Within r²SCAN, titanium (Ti) (space group P6/mmm) is found to have a volume per atom of 17.0 Å3/atom. Experimentally, Ti (P63/mmc) has a volume of 17.66 Å³/atom (diffraction).

Within r²SCAN, Ge₃Si (space group P6̄m2) is found to have a volume per atom of 22.1 Å3/atom.

Within GW (G0W0 from PBE), GaB₂PAs₂ (space group P3m1) is found to have a computed minimum direct band gap of 2.098 eV.

Within MACE-MPA-0 (machine-learned potential), PtNiAl₃ (space group P3m1) is found to have a formation enthalpy of -0.79 eV per atom.

Within HSE06@PBE, aluminum arsenide (AlAs) (ε_[111] = +0.75%, uniaxial) is found to have a computed minimum direct band gap of 2.705 eV. In experiments on unstrained AlAs (zincblende, F-43m), the smallest direct gap is 3.0 eV.

barium copper sulfur fluoride (BaCuSF) (space group P4/nmm) was studied in WC, where its volume per atom equals 18.5 Å3/atom.

In₃PAs₂ (space group P6₃mc) was studied in PET-OMat-S+D3(BJ) (machine-learned potential) (remark: without LO-TO splitting), where its highest-frequency Γ mode without LO–TO splitting equals 313 cm^-1.

Within r²SCAN, Y2ScAlO6 (space group P4/mmm) (remark: doubtful) is found to have a directionally averaged hole effective mass (harmonic mean) of 0.732 m0.

Pd2Ge (space group P63/mmc) was studied in PBE, where its crystallographic density Dx equals 10.31 g/cm3, its average nearest-neighbour interatomic distance equals 2.611 angstrom, its cell length a equals 4.317 angstrom, its unit-cell edge length c equals 5.697 angstrom and its Pd-site bond distance averaged over the first neighbor shell equals 2.822 angstrom. In experiments on Pd2Ge (Fe2P type, P-62m), the density is 10.69 g/cm³ (X-ray density).

Ga₂CS (space group R3m) was studied in MS2, where its electron effective mass equals 0.32 m0.

AgAuSn (space group I4/mmm) (ε_[110] = +3%, uniaxial) was studied in LDA, where its computed bandgap energy equals 0.00 eV.

RuCoMnNi (space group Pmmm) (lattice parameters set to RuCoPdNi values) was studied in PBE, where its average Fermi velocity equals 2.394 10⁵ m/s, its near-EF spin polarization equals 19.26 % and its max. atomic spin moment ms equals 2.926 μB.

Sn₃PtS₈ (space group R3̄m) (+1.6% equibiaxial strain in (0001)) was studied in PBEsol, where its cell length a equals 7.424 angstrom, its unit-cell edge length c equals 17.43 angstrom, its crystallographic density Dx equals 4.837 g/cm3, its average nearest-neighbour interatomic distance equals 2.467 angstrom, its d_min(Pt–first shell) equals 2.382 angstrom and its longest Pt–neighbour distance in the first coordination sphere equals 2.382 angstrom.

titanium orthosilicate (TiSiO₄) (space group C2/m) was studied in r²SCAN, where its volume per atom equals 10.0 Å3/atom.

Within LAK, Zr₃C₂ (space group P6₃/mmc) (remark: doubtful: it includes the strain energy of another functional's geometry) is found to have a formation enthalpy of -0.79 eV per atom.

Within SevenNet-l3i5+D3(BJ) (machine-learned potential), Ge₃As₄ (space group I4̄3d) (-1.6% equibiaxial strain in (001)) (remark: without LO-TO splitting) is found to have a highest-frequency Γ mode without LO–TO splitting of 237 cm^-1.